Calculations on Sn2Ni2Cu3Ag (Pm) ((001) in-plane biaxial strain of -1%) with DFT-PBEsol yield a N(E) within ~0.2 eV of EF of 0.424 states/eV per atom, a ΔE vs. the undeformed cell of 1.834 meV atom⁻¹ and a mean in-plane stress σ∥ (positive = tensile) of -2.111 GPa.
Calculations on ordered Ta0.5Nb0.5WSe4 (P-6m2) with GFN1-xTB (tight binding) yield a N(E) within ~0.4 eV of EF of 0.523 states/eV per atom.
Calculations on Sn2In3 (C2/m) with DFT-PBE yield a calculated electronic band gap of 0.00 eV.
Calculations on Co4N (Pm-3m) (alternating spin-up and spin-down (111) planes) with vdW-DF-cx yield an average volume per atom of 9.9 A^3/atom.
Calculations on Ga2AlNAs2 (P3m1) with DFT-PBEsol yield a Debye temperature derived from elastic moduli of 351.6 K.
With PET-OMat-S (machine-learned potential), we obtain for ordered Cs0.75Rb0.25Cl (Cmmm) ((001) in-plane biaxial strain of +2%) an average volume per atom of 37.3 A^3/atom.
Calculations on trigonal Te (P3_221) (+1.6% strain applied along the [1-100] axis) with DFT-PBEsol yield a lowest zone-center optical phonon frequency (negative if imaginary) of 79.42 cm⁻¹.
With DFT-PBE, we obtain for Co2Os3Sc2B4 (Pbam) an average volume per atom of 11.0 A^3/atom.
Calculations on Li13Ge5 (P-3m1) with DFT-r2SCAN yield a mass density of 2.815 g/cm3, an average nearest-neighbor distance of 2.587 Å, a lattice constant a of 4.416 Å, a unit cell dimension c of 15.84 Å and a mean first-shell distance ⟨R⟩ for the Ge site of 2.835 Å.
Calculations on ordered Sc0.4In0.2Al0.4N (R3m) (R3m ordered phase, 12% dissimilar pairs) with rev-vdW-DF2 (remark: doubtful: it includes the strain energy of another functional's geometry) yield an E_f of -1.27 eV/atom.
Calculations on TaNb2P3 (Immm) with SCAN yield a calculated electronic band gap of 0.00 eV.
With mBJ, we obtain for Sn2HfSr3O9 (P4/mmm) (at the lattice parameters of Sr3HfTi2O9) an average electron effective mass of 0.37 m_e.
Calculations on B8 BeSe with PET-OMat-S (machine-learned potential) yield an average volume per atom of 14.9 A^3/atom.
Calculations on NbZr2HfO8 (Pmm2) with AM05 (remark: doubtful) yield a N(E) within ~0.4 eV of EF of 0.256 states/eV per atom.
With PET-OMAD-S (machine-learned potential), we obtain for In3Al2As2Sb3 (Imm2) an E_f of -0.15 eV/atom.
With DFT-HSE06, we obtain for high cristobalite (SiO2) ((110) in-plane biaxial strain of +1%) a calculated electronic band gap of 7.02 eV. In experiments on unstrained SiO2 (amorphous), the band gap is 8.9 eV (approximate).
With MACE-MPA-0 (machine-learned potential), we obtain for ScYBN3 (Pm) (remark: doubtful: it relaxed to a cell whose proportions differ from the given one's by over 8%) a lowest zone-center optical phonon frequency (negative if imaginary) of -410.8 cm⁻¹.
Calculations on ordered Ge0.5Si0.5O2 (I4_1md) (+2.25% strain applied along the [001] axis) with DFT-PBEsol yield a lattice constant a of 6.051 Å, a unit cell dimension c of 5.701 Å, a mass density of 5.240 g/cm3, an average nearest-neighbor distance of 1.805 Å, a d_min(O–first shell) of 1.785 Å and a distance from O to its farthest first-shell neighbor of 1.903 Å.
With PET-MAD-S 1.6 (machine-learned potential), we obtain for MgSiAs2O8 (Amm2) (-1% strain applied along the [010] axis) a ΔE vs. the undeformed cell of 1.054 meV atom⁻¹ and a uniaxial normal stress (compression negative) of -3.004 GPa.
With DFT-PBEsol, we obtain for Hf2N2S (P-3m1) an average volume per atom of 14.0 A^3/atom.
Calculations on BiInSe2Te (R3m) with PET-OMAD-S+D3(BJ) (machine-learned potential) yield an E_f of -0.34 eV/atom.
Calculations on Heusler InCu2La (-3% strain applied along the [111] axis) with WC yield an average volume per atom of 19.1 A^3/atom. Experiment gives unstrained InCu2La (Fm-3m) a volume of 20.04 Å³/atom (diffraction).
Calculations on In2SeS (P-3m1) (+1% biaxial strain in the (0001) plane) with DFT (LDA) yield a calculated electronic band gap of 0.18 eV.
With B3PW91, we obtain for HgPbSe2 (P3m1) a calculated electronic band gap of 1.36 eV.
Calculations on AlYB2N4 (Pm) with DFT-PBE (remark: doubtful) yield an average electron effective mass of 1.09 m_e.
With PET-OMat-S (machine-learned potential), we obtain for Ga2InNAs2 (P3m1) a C44 of 25.22 GPa, a VRH Poisson's ratio of 0.385 and an empirical Vickers hardness estimate of 2.365 GPa.
Calculations on ordered Na0.5Li0.5ScTe2 (P4/mmm) with DFT-PBEsol yield an average volume per atom of 25.5 A^3/atom.
Calculations on Ba2NI (R-3m) with DFT (LDA) yield a hole effective mass mh* harmonically averaged over directions of 1.406 m_e.
With PBE+D3, we obtain for ordered Mg0.6Cd0.4O (Immm) (remark: doubtful: it includes the strain energy of another functional's geometry) an E_f of -2.02 eV/atom.
With DFT-PBE, we obtain for 2H-SiC (P6_3mc) (initially wurtzite) a calculated minimum vertical band gap of 3.928 eV. Measurements on SiC (3C, F-43m) find a smallest direct gap of 6.0 eV (298 K).
With DFT-PBEsol, we obtain for RuPtAgAl (P4/nmm) (remark: doubtful) a maximum local spin moment of 0.294 μB.
Calculations on In2AuCo2 (P3m1) with PET-OMat-S (machine-learned potential) yield a G_VRH of 38.33 GPa, a Hill-averaged Young's modulus of 101.9 GPa, a C11 of 145.0 GPa, a C12 of 83.55 GPa, a C13 of 55.91 GPa and a C33 of 215.7 GPa.